According to r2SCAN, In4Al3Sb7 (space group R3m) (-1.5% biaxial strain in the (0001) plane) has a V/N of 32 A^3/atom.
According to PBEsol, MgAuSb (space group F-43m) (-2% biaxial strain in the (001) plane) has a V/N of 22 A^3/atom.
At the PBEsol level, CsNaCd2Sb2 (space group P-3m1) (+1.5% uniaxial strain along [1-100]) shows a V/N of 32 A^3/atom.
According to HSE06, CaF2 (calcium fluoride) (space group P63/mmc) has a V/N of 12 A^3/atom. When CaF2 (Fm-3m) is measured, the volume is 13.59 Å³/atom (diffraction).
According to r2SCAN, Sc4Ni6SiGe (space group P-3m1) (+0.8% uniaxial strain along [11-20]) has a V/N of 14 A^3/atom.
According to rev-vdW-DF2, TiTaSe4 (space group C2/m) has a V/N of 22 A^3/atom.
According to PBEsol, In2GeS4 (space group I-4m2) (at 8 GPa) has a V/N of 19 A^3/atom.
At the SevenNet-0 (machine-learned potential) level, AgGaSe2 (AGSe) (space group P42/m) shows a V/N of 35 A^3/atom. In experiments on AgGaSe2 (I-42d), the volume is 24.26 Å³/atom (diffraction).
According to PBEsol, ScZn3AlO6 (space group R3m) (-2.25% biaxial strain in the (11-20) plane) has a V/N of 11 A^3/atom.
At the PET-OMAD-S (machine-learned potential) level, Cd6Se5Te (space group P-3m1) shows a V/N of 23 A^3/atom.
According to r2SCAN, Hf2CoSi2 (space group C2/m) (-1.5% biaxial strain in the (001) plane) has a V/N of 15 A^3/atom.
According to r2SCAN, B2 cadmium(II) oxide (at 12 GPa) has a V/N of 11 A^3/atom. As measured, CdO (Fm-3m) at ambient pressure has a volume of 12.94 Å³/atom (diffraction).
At the PET-OMat-S (machine-learned potential) level, CdAlGaS2Te2 (space group C2) shows a V/N of 28 A^3/atom.
According to PET-OMat-S (machine-learned potential), Sc2ZrAs3 (space group I4/mmm) has a V/N of 21 A^3/atom.
According to MACE-MPA-0 (machine-learned potential), VCoCd2 (space group P4/mmm) has a V/N of 16 A^3/atom.
At the PBEsol level, Pb3Hg5Se8 (space group P3m1) shows a V/N of 32 A^3/atom.
According to r2SCAN, UHf2O6 (space group C2/m) has a V/N of 14 A^3/atom.
According to PBEsol, Zr2TiCo3Cu6 (space group Fmmm) has a V/N of 13 A^3/atom.
According to PBEsol, Ga5As2Bi3 (space group I-4m2) has a V/N of 28 A^3/atom.
At the MACE-MPA-0+D3(BJ) (machine-learned potential) level, Hg2Mg4S3Se3 (space group P3m1) shows a V/N of 25 A^3/atom.
At the PET-OMat-S (machine-learned potential) level, PbSi7C2 (space group Imm2) shows a V/N of 16 A^3/atom.
According to mBEEF, V6CO2 (space group P-31m) has a V/N of 11 A^3/atom.
According to SevenNet-l3i5 (machine-learned potential), Pb2Zn2S3Te (space group R3m) has a V/N of 29 A^3/atom.
According to r2SCAN, TiNi4Au (space group F-43m) has a V/N of 12 A^3/atom.